Simulation summary

Task: estimate the GGA-PBEsol result for TiO2 (titanium dioxide) (C2/c, no. 15).
Answer: V/N 18.8 Å3/atom
Experiment gives TiO2 (P42/mnm) a volume of 10.39 Å³/atom (300 K, diffraction).

Task: estimate the r²SCAN+rVV10 result for PdNa2H4 (I4/mmm, no. 139).
Answer: computed largest gap near EF 2.461 eV and computed highest occupied to lowest unoccupied eigenvalue gap 2.461 eV

Task: estimate the HSE result for the (1 0 0) surface plane of Al3In2Sb5 (Imm2, no. 44) (8.9 Å film).
Answer: mean nearest-neighbour distance 2.690 Å, separation of the film's two opposite outermost atomic planes 7.487 Å and minimum interatomic distance 2.646 Å

Q: What does MS-B86bl give for PdY2Ge2 (P4/mbm, no. 127)?
A: The D(E) averaged from about 0.2 eV below to about 0.2 eV above EF is 0.600 states/eV per atom.

Task: estimate the GGA-PBEsol result for the (0 0 1) surface plane of VBa2O4 (I4/mmm, no. 139) (6.6 Å film).
Answer: work function 1.15 eV

Task: estimate the optB88-vdW result for the (11-20) surface of KIrS2 (P-3m1) (14.7 Å film) (remark: doubtful: it includes the strain energy of another functional's geometry).
Answer: specific surface energy 1.06 J m-2

Q: What does GGA-PBEsol give for WNbC2 (Imm2, no. 44)?
A: The D(E) averaged from about 0.4 eV below to about 0.4 eV above EF is 0.512 states/eV per atom and the WC–NbC mixing energy (P-6m2 endmembers as reference) is 8.387 meV per atom.

Task: estimate the r²SCAN result for Ta substituting for Ti in AuRuTi2 (P4/mmm, no. 123) (1 in 16).
Answer: D(E) averaged from about 0.4 eV below to about 0.4 eV above EF 0.783 states/eV per atom

Q: What does r²SCAN+SOC give for Pb5SSe2Te2 (I4mm) (remark: doubtful: it includes the strain energy of another functional's geometry)?
A: The formation energy per atom is -0.47 eV per atom.

Task: estimate the r²SCAN+rVV10 result for Ba3PtPd4Au4 (P2).
Answer: V/N 21.2 Å3/atom

Q: What does GGA-PBEsol give for W substituting for Sc (site 2 of 3) in Sc3Se2 (Pnma, no. 62) (1 in 24)?
A: The D(E) averaged from about 0.4 eV below to about 0.4 eV above EF is 0.640 states/eV per atom.

Q: What does r²SCAN give for In substituting for Au in Cu3AuCa2Ge4 (P-4m2, no. 115) (1 in 4) (remark: doubtful)?
A: The energy of substitution is 0.41 eV.